According to PW91, a (010) slab of ordered MgS0.5Te0.5 (Cm) (slab thickness = 8.7 Å) (remark: doubtful: it includes the strain energy of another functional's geometry) has a surface formation energy of 0.37 J m⁻².
At the DFT-PBEsol level, a (110) slab of zinc-blende ZnS (slab thickness = 17.0 Å) shows an ionization potential of 6.03 eV. When it is measured, the ionisation energy is 7.5 eV ((110) face, photoemission).
At the DFT-PBE level, In2PSb (P3m1) shows a modulus of rigidity (Hill average) of 22.12 GPa, a Hill-averaged Young's modulus of 56.94 GPa, a single-crystal elastic constant C11 of 74.87 GPa, a single-crystal elastic constant C12 of 32.83 GPa, a single-crystal elastic constant C13 of 23.33 GPa and a single-crystal elastic constant C33 of 92.94 GPa.
According to SevenNet-0 (machine-learned potential), ordered Rb0.5Na0.5LiO (Pmn2_1) (remark: doubtful: the cell and its end members may not have kept one structure) has an alloy formation enthalpy from the Pnma parent compounds RbLiO and NaLiO of 34.00 meV per atom.
According to PET-OMAD-S+D3(BJ) (machine-learned potential), the neutral Cd vacancy in CdZn2Se3 (P6_3mc) (48-atom host supercell, chemical potentials taken from the elemental phases) has a formation enthalpy of 2.35 eV.
At the r²SCAN+D3(BJ) level, NbW2ReS8 (Pmm2) shows an a-axis lattice constant of 3.236 Å, a b of 11.99 Å, a unit-cell parameter c of 5.554 Å, a ρ of 6.960 g/cm³, an average nearest-neighbor distance ⟨d_NN⟩ of 2.401 Å and an average distance between W and its 6 nearest neighbours of 2.411 Å.
At the PET-MAD-S 1.6 (machine-learned potential) level, α-cristobalite SiO2 (P41212) shows an atomic volume of 14.4 A^3/atom. In the lab, SiO2 (P41212) shows a volume of 14.36 Å³/atom (301 K, diffraction).
At the DFT-PBEsol level, a (010) slab of cotunnite-type calcium fluoride (slab thickness = 7.3 Å) (remark: doubtful: it includes the strain energy of another functional's geometry) shows a surface formation energy of 0.64 J m⁻². Experimentally, CaF2 (Fm-3m) has a surface energy of 0.45 J/m² (experimental).
According to MACE-MPA-0 (machine-learned potential), a 2D sheet of 1T-vanadium ditelluride (P-3m1) (number of layers: 1) (remark: doubtful: it includes the strain energy of another functional's geometry) has a formation energy per atom of -0.34 eV atom⁻¹.
According to MS2, chromium sulfide bromide (Pmmn) has a maximum site-projected spin moment of 2.930 Bohr magnetons. Measurements on it find an ordered moment of 3.09 μB (orthorhombic FeOCl-type, for Cr, 1.8 K, neutron powder diffraction).
At the DFT-PBE level, HfTi2N3 (P-3m1) shows a DOS near E_F (about ±0.2 eV) of 0.367 states/eV per atom, a modulus of rigidity (Hill average) of 171.0 GPa, a Hill-averaged Young's modulus of 421.2 GPa, a single-crystal elastic constant C11 of 476.4 GPa, a single-crystal elastic constant C12 of 129.7 GPa and a single-crystal elastic constant C13 of 170.9 GPa.
At the DFT-PBE level, the (10-10) surface of NaNbS2 (P63/mmc) (14.8 Å film) shows a surface formation energy of 1.20 J m⁻².
According to DFT-PBEsol, a (110) slab of HfTaC2 (P4/mmm) (slab thickness = 9.0 Å) has a surface formation energy of 1.78 J m⁻².
At the DFT-r2SCAN level, the (10-10) surface of Pb6SeTe5 (P-3m1) (7.8 Å film) shows an average nearest-neighbor distance ⟨d_NN⟩ of 3.009 Å, a film thickness (nucleus to nucleus) of 7.122 Å and a shortest interatomic distance of 2.848 Å.
According to DFT-PBEsol, ZrMn2 Laves phase has an atomic volume of 13.8 A^3/atom.
According to DFT-PBEsol, a substitutional Ga impurity at the Ge site in hafnium germanate (Cmmm) (at a (010) biaxial strain of -0.8% (ordered structure's axes), site fraction 1/4) has a substitution energy of 1.25 eV.